Calculated properties

L12 Pd₃Cu; PBEsol; volume 13.8 Å^3/atom
NaGaTe2 [I-42d]; r2SCAN0; volume 33.3 Å^3/atom
RhAsTe [No. 14]; MACE-MPA-0 (machine-learned potential); volume 21.0 Å^3/atom
YFeB [No. 129]; MACE-MPA-0 (machine-learned potential); volume 16.2 Å^3/atom
HfTiAuN [No. 63]; r2SCAN; volume 14.3 Å^3/atom
ordered Mg₀.₅Zn₀.₅Se [No. 33]; PBEsol; volume 24.2 Å^3/atom
Nb₂Ru [No. 69]; r2SCAN+D3(BJ)-ATM+SOC; volume 16.4 Å^3/atom
ordered In₀.₅Ga₀.₅S₀.₇₅Se₀.₂₅ [No. 8]; HSE06+D3; volume 25.2 Å^3/atom
Y₄CuAg₃Se₈ [No. 156]; PBEsol; volume 24.5 Å^3/atom
Sr₂Mg₂GaSn [No. 11]; PBEsol; volume 28.3 Å^3/atom
ordered GaP₀.₅Sb₀.₅ [No. 122]; HSE06; volume 24.2 Å^3/atom
Ti₄FeRh [No. 123]; r2SCAN; volume 14.7 Å^3/atom
ordered KNaZn₁.₅Cd₀.₅BiSb [No. 8]; PBEsol; volume 28.7 Å^3/atom
In₂AlAs₃ [No. 186]; PET-OMat-S (machine-learned potential); volume 27.5 Å^3/atom
AuAsTe [No. 14]; PET-MAD-S 1.6 (machine-learned potential); volume 27.0 Å^3/atom
YNi₂Al₂ [No. 139]; PET-OMat-S (machine-learned potential); volume 16.4 Å^3/atom
TaTi₄Tl₃ [No. 65]; PBEsol; volume 18.3 Å^3/atom
ErCrO3 [Pnma]; PBEsol; volume 10.6 Å^3/atom [measured: volume = 10.83 Å³/atom (diffraction)]
Ir8Pt [C2/m]; r2SCAN; volume 14.3 Å^3/atom
GdNbO4 [C2/c]; MACE-MPA-0 (machine-learned potential); volume 13.2 Å^3/atom
MgY2F8 [C2/m]; SevenNet-l3i5+D3(BJ) (machine-learned potential); volume 13.2 Å^3/atom
Nb₃CoSb [No. 11]; r2SCAN+rVV10; volume 17.6 Å^3/atom
Pt₂AgIrCu₄Al₁₂ [No. 8]; HSE06; volume 15.5 Å^3/atom
CsZnInP2 [C2/m]; PET-OMat-S (machine-learned potential); volume 29.2 Å^3/atom
ordered In₀.₅Ga₀.₅Se₀.₂₅Te₀.₇₅ [No. 8]; PET-MAD-S 1.6 (machine-learned potential); volume 26.6 Å^3/atom
B₄AlSb₃As₂ [No. 44]; r2SCAN; volume 18.1 Å^3/atom
Mg2Ge2PAs3 [C2]; r2SCAN; volume 23.9 Å^3/atom
SrSn₂Se₃ [No. 164]; SevenNet-0 (machine-learned potential); volume 29.2 Å^3/atom
Na4UO5 [I4/m]; r2SCAN; volume 13.0 Å^3/atom
Pt4PdZn5 [P4/mmm]; PET-MAD-S 1.6 (machine-learned potential); volume 14.1 Å^3/atom
CaIrZn2 [Cmcm]; r2SCAN+SOC; volume 19.1 Å^3/atom
Mo₆C₂AsP [No. 38]; HISS; volume 12.8 Å^3/atom